At the GGA-PBE level, alpha-caesium chloride [Pm-3m, #221] shows an electronic permittivity of 2.74. Experiment gives CsCl (Pm-3m) an electronic permittivity of 2.62 (optical frequencies).
At the r2SCAN with independent particles and r2SCAN's gap level, delafossite copper aluminum dioxide [R-3m, #166] (on the r2SCAN structure) shows an electronic permittivity of 5.27. In experiments on it, the electronic permittivity is 5.1 (single crystal, in the basal plane, fit to refractive-index dispersion from interference fringes).
According to RPBE, YGG (YGG) has an electronic permittivity of 4.18. In the lab, it shows an electronic permittivity of 3.72 (garnet).
According to GGA-PBE, BaNiF4 [Cmc21] has an electronic permittivity of 3.00.
At the B3LYP level, rock-salt rubidium fluoride shows an electronic permittivity of 1.96. In the lab, it shows an electronic permittivity of 1.96.
At the HSE06+D3 level, magnesium monoxide shows an electronic permittivity of 2.95. As measured, it has an electronic permittivity of 2.94 (rocksalt).
At the HSE06+D3 level, cadmium(II) telluride shows an electronic permittivity of 7.01. Experiment gives it an electronic permittivity of 7.2 (cubic).
According to HSE, gadolinium orthoaluminate perovskite (on the r2SCAN+D4 structure) (remark: on the structure from r²SCAN+D4) has an electronic permittivity of 3.93.
According to PBE+D3, Ca2 In1 Nb1 O6 [P2₁/c, #14] has an electronic permittivity of 4.79.
According to r²SCAN, β-gallium monosulfide (on the r2SCAN+rVV10 structure) has an electronic permittivity of 5.86. In the lab, GaS (P63/mmc) shows an electronic permittivity of 6.7 (hexagonal, in the basal plane).
At the GGA-PBE level, perovskite potassium trifluorocobaltate(II) [Pm-3m, #221] shows an electronic permittivity of 3.01. In the lab, KCoF3 (Pm-3m) shows an electronic permittivity of 2.18 (infrared reflectivity fit).
According to PBE+D3, 6H-Ba₃ZnSb₂O₉ has an electronic permittivity of 4.37.
At the r2SCANh level, α-disodium molybdate shows an electronic permittivity of 2.74.
At the HSE06+D3 level, rock-salt lithium hydride shows an electronic permittivity of 4.13. As measured, it has an electronic permittivity of 3.6 (NaCl type, infrared reflectivity oscillator fit).
At the LDA level, corundum-type Mg₄Ta₂O₉ shows an electronic permittivity of 3.87.
According to PBE+D3, NaBrO3 [P213] has an electronic permittivity of 2.82.
According to revPBE, rhombohedral praseodymium orthoaluminate has an electronic permittivity of 4.60.
At the RPBE level, magnesite (magnesium carbonate) [R-3c, #167] shows an electronic permittivity of 2.71.
According to BLYP, Be3Al2Si6O18 [P6/mcc] has an electronic permittivity of 2.50.
At the PBE+U level, orthorhombic terbium manganite shows an electronic permittivity of 6.31. In experiments on TbMnO3 (Pnma), the electronic permittivity is 5.73 (orthorhombic distorted perovskite, single crystal, along c, infrared reflectivity).
According to BLYP, tetragonal scheelite bismuth vanadium tetraoxide has an electronic permittivity of 6.77.
At the PBE0 level, CdIn2S4 [Fd-3m] shows an electronic permittivity of 6.03. Measurements on it find an electronic permittivity of 6.5.
According to r2SCAN with independent particles and HSE06's gap, geikielite (magnesium titanium trioxide) [R-3, #148] (on the r2SCAN structure) has an electronic permittivity of 4.21.
According to GGA-PBEsol, Na3AlF6 [P21/c] has an electronic permittivity of 1.91.
According to r²SCAN, rock-salt barium monosulfide [Fm-3m, #225] has an electronic permittivity of 4.38. Experiment gives it an electronic permittivity of 4.64 (rock-salt).
At the LDA level, magnesium gallium sulfide [C2/c, #15] shows an electronic permittivity of 6.07.
According to revPBE+D3, orthorhombic lanthanum gallium oxide has an electronic permittivity of 5.01.
At the r2SCAN+U with independent particles and HSE06's gap level, rock-salt cobaltous oxide [Fm-3m, #225] (on the r2SCAN+U structure) shows an electronic permittivity of 4.63. In experiments on it, the electronic permittivity is 5.3 (295 K).
At the revPBE+D3 level, dibismuth trimolybdenum dodecaoxide [P2₁/c, #14] (remark: D3 may have made this false; it relaxed far from the starting structure) shows an electronic permittivity of 5.27.
At the HSE06+D3 level, Ba1 O5 Sm2 Zn1 [Pnma, #62] shows an electronic permittivity of 4.10.
At the HSE level, cubic strontium difluoride [Fm-3m, #225] shows an electronic permittivity of 2.09. Experimentally, it has an electronic permittivity of 2.07 (fluorite, 80 K).
According to PBE0, Ba4 Li1 O12 Ta3 [P6₃mc, #186] has an electronic permittivity of 4.10.